Formula & Symmetry & System & observed & Theory & Remark & Result \\
\hline
Zr3NbN4 & Cmmm & C substituting for N (next to 1 Nb and 5 Zr), 1 in 16 & - & DFT (PBEsol) & - & density of states N(E) averaged over approximately EF ± 0.4 eV 0.349 states/eV per atom \\
Zn5MgO6 & P31m & - & - & MACE-MPA-0 (machine-learned potential) & - & elastic stiffness coefficient c44 36.16 GPa; Poisson's ratio (Hill) 0.358; polycrystalline longitudinal elastic wave velocity vl 6.052 km/s; polycrystalline shear wave velocity 2.848 km/s; elastic-constant Debye temperature TD 412.7 K \\
CoRh(11-20) slab & R-3m & 7.8 Å thin film & - & DFT (PBEsol) & - & magnetization M 1.1 μ_B/atom \\
AlB2-type CrB2(11-20) slab & - & 4.4 Å thin film & - & DFT (LDA) & - & magnetization M 0.1 μ_B/atom \\
normal spinel In2MgS4 & - & - & - & hybrid DFT (HSE06) & - & theoretical bandgap energy 2.7 eV \\
NiSi2 & I4/mcm & - & NiSi2 (CaF2 type, Fm-3m): formation enthalpy -20.7 kcal/mol, or -0.299 eV/atom & DFT (PBE) & doubtful: it includes the strain energy of another functional's geometry & ΔHf -0.2 eV atom⁻¹ \\
VFeSi2(100) slab & P21 & 9.1 Å thin film & - & DFT (PBEsol) & doubtful & theoretical bandgap energy 0.0 eV \\
tetragonal GeO2 & - & Bi_Ge, 1/8 substitution & - & DFT (PBE) & doubtful & net magnetic moment of the simulation cell (spin only) 0.000 Bohr magnetons; highest spin magnetic moment among all atomic sites 0.000 Bohr magnetons \\
Mo & Im-3m & - & volume 15.59 Å³/atom (diffraction) & DFT (PBEsol) & - & volume per atom 15 Å^3/atom \\
ordered Ta0.5Nb0.5Ru & P4/mmm & - & - & DFT (r2SCAN) & - & ΔHf -0.3 eV atom⁻¹ \\
Ti4S2Te5Se & - & free-standing 2D crystal & - & DFT (LDA) & doubtful & work function φ 5.0 eV \\
RuGe & Pm-3m & - & - & DFT (LDA) & - & theoretical highest occupied to lowest unoccupied eigenvalue gap 0.000 eV \\
ordered ZnTe0.25Se0.75 & P-43m & - & - & DFT (PBE) & - & crystallographic density Dx 5.196 g/cm³; mean distance to the closest neighbouring atom 2.519 Å; unit-cell edge length a 5.849 Å; mean Se–neighbor distance (4 nearest neighbors) 2.504 Å; mean Te–neighbor distance (4 nearest neighbors) 2.622 Å \\
ZnCd2SSe2 & Cm & Cu_Zn (next to 1 S and 3 Se), Cu doping level: 16.7% & - & hybrid DFT (HSE06) & - & theoretical largest energy gap near the Fermi level 0.996 eV; net magnetic moment of the simulation cell (spin only) 1 Bohr magnetons; highest spin magnetic moment among all atomic sites 0.389 Bohr magnetons \\
orthorhombic MnP(001) slab & Pnma & 5.8 Å thin film & - & MS2 & - & work function φ 5.1 eV \\
CsRbPdBiAs & Amm2 & - & - & DFT (LDA) & - & ΔHf -0.5 eV atom⁻¹ \\
Si2CGe & P3m1 & neutral H_i, pure-element reservoirs, 36-atom supercell & - & DFT (PBEsol) & doubtful: it includes the strain energy of another functional's geometry & defect formation enthalpy ΔHf 0.2 eV \\
orthorhombic tridymite (SiO2) & C2221 & (110) facet, 13.2 Å thin film & SiO2 (amorphous): electron affinity 0.9 eV (298 K) & DFT (PBEsol) & - & electron affinity (EA) 5.2 eV \\
ordered W0.25Mo0.75S2 & Pmm2 & As_S (site 3 of 4), 1/16 substitution & - & GFN1-xTB (tight binding) & - & theoretical largest energy gap near the Fermi level 0.566 eV; theoretical highest occupied to lowest unoccupied eigenvalue gap 0.000 eV \\
SiGe & P-6m2 & (11-20) surface, 9.8 Å film, hydrogen-capped & - & PBEsol0 & - & theoretical lowest direct band-gap energy E_dir 3.085 eV \\
Pt3TiSi3Ge & Pm & - & - & DFT (LDA) & - & density of states N(E) averaged over approximately EF ± 0.4 eV 0.505 states/eV per atom \\
dhcp Al(0001) slab & - & 4.6 Å thin film & Al (Fm-3m): mean surface energy 1.08 J/m² (solid at melting point) & DFT (PBE) & doubtful: it includes the strain energy of another functional's geometry & E_surf 0.8 J/m^2 \\
CdMg3Sn4O8 & - & free-standing 2D crystal & - & DFT (r2SCAN) & - & theoretical bandgap energy 2.2 eV \\
IrRu(110) slab & P4/mmm & 7.7 Å thin film & - & DFT (PBE) & - & mean distance to the closest neighbouring atom 2.606 Å; film thickness measured between the outermost atomic centers 5.599 Å; separation of the closest pair of atoms 2.598 Å \\
Nb3B2 & P4/mbm & O substituting for B, 1 in 12 & - & DFT (LDA) & - & density of states N(E) averaged over approximately EF ± 0.4 eV 0.333 states/eV per atom \\
ZrCl & - & S_Cl in a sheet, S doping level: 25% & - & DFT (PBEsol) & - & geometric thickness (center to center of the outermost atoms) 5.807 Å; ⟨dNN⟩ (dopant site, 3-fold coordination) 2.503 Å; change in the in-plane area per atom 1.692 % \\
In3Ga3TeSe5 & Pm & - & - & DFT (LDA) & doubtful: it includes the strain energy of another functional's geometry & ΔHf -0.4 eV atom⁻¹ \\
2H-SnS2 & P-3m1 & sheet, 2 layers & - & PBE+D3(BJ) & - & cleavage energy Ecl 0.3 J/m^2 \\
ordered Ga0.25Al0.75As & Pm & neutral O_i, 32 atoms/cell & undoped Ga0.25Al0.75As (alloy, F-43m): band gap 2.0 eV (300 K, indirect, Schottky barrier photoresponse) & PBE+D3(BJ) & - & theoretical largest energy gap near the Fermi level 1.096 eV; theoretical highest occupied to lowest unoccupied eigenvalue gap 1.096 eV \\
β-Sn & I41/amd & - & - & DFT (PBEsol) & - & density of states N(E) averaged over approximately EF ± 0.2 eV 0.496 states/eV per atom; average vF 12.61 10⁵ m/s \\
CuAl3 & C2/m & (010) surface, 7.0 Å film & - & EAM (force field) & - & E_surf 1.3 J/m^2 \\
fcc Ir(001) slab & - & 17.3 Å thin film & - & DFT (LDA) & - & density of states N(E) averaged over approximately EF ± 0.2 eV 0.958 states/eV per atom \\